Computed values

Compound & measured & Theory & a [angstrom] \\
\hline
cubic SiAs₂ & a = 6.023 Å (diffraction) & r²SCAN+D3 & 6.015 \\